Simulation summary

Task: estimate the DFT-PBEsol result for monoclinic ordered Ge₀.₂₅Si₀.₇₅O₂ (C2/m) (remark: without LO-TO splitting).
Answer: highest optical phonon frequency at Γ 898 1/cm

Task: estimate the PET-OMat-S (machine-learned potential) result for orthorhombic Cs₂CoAsI (Ima2) (remark: without LO-TO splitting).
Answer: highest optical phonon frequency at Γ 248 1/cm

Q: What does Stillinger-Weber (force field) give for tetragonal ordered Hg₀.₂₅Zn₀.₇₅S (P4̄m2) (+2.4% biaxial strain in the (001) plane) (remark: without LO-TO splitting)?
A: The highest optical phonon frequency at Γ is 448 1/cm.

Q: What does DFT-PBE give for rhombohedral ordered AlAs₀.₇₅Sb₀.₂₅ (R3m) (+1% biaxial strain in the (0001) plane) (remark: without LO-TO splitting)?
A: The highest optical phonon frequency at Γ is 362 1/cm.

Task: estimate the SevenNet-l3i5 (machine-learned potential) result for CoNiGe4 (R-3m) (remark: without LO-TO splitting).
Answer: highest optical phonon frequency at Γ 237 1/cm

Q: What does DFT-PBE give for rhombohedral ordered PbSe₀.₅Te₀.₅ (R3m) (remark: without LO-TO splitting)?
A: The highest optical phonon frequency at Γ is 147 1/cm.

Task: estimate the DFT-PBEsol result for monoclinic InGaAl₂N₄ (Pm) (+1.5% uniaxial strain along [100], other dimensions held) (remark: without LO-TO splitting).
Answer: highest optical phonon frequency at Γ 703 1/cm

Q: What does DFT-PBEsol give for rhombohedral ordered RuGe₀.₂₅Si₀.₇₅ (R3) (remark: without LO-TO splitting)?
A: The highest optical phonon frequency at Γ is 437 1/cm.

Q: What does DFT-PBEsol give for cubic BAs (F-43m) (+1.12% shear strain between [001] and [110]) (remark: without LO-TO splitting)?
A: The highest optical phonon frequency at Γ is 697 1/cm.
When unstrained BAs (zinc blende, F-43m) is measured, the highest zone-centre phonon is 698 cm⁻¹ (single crystal, 294 K, Raman spectroscopy).

Q: What does PET-OMAD-S (machine-learned potential) give for tetragonal B₂PN (P4̄m2) (remark: without LO-TO splitting)?
A: The highest optical phonon frequency at Γ is 904 1/cm.

Task: estimate the MACE-MPA-0 (machine-learned potential) result for trigonal YCu₂GaO₄ (P3̄m1) (remark: without LO-TO splitting).
Answer: highest optical phonon frequency at Γ 677 1/cm

Task: estimate the DFT (LDA) result for InGaSb2 (P3m1) (-3% biaxial strain in the (0001) plane, other dimensions held) (remark: without LO-TO splitting).
Answer: highest optical phonon frequency at Γ 227 1/cm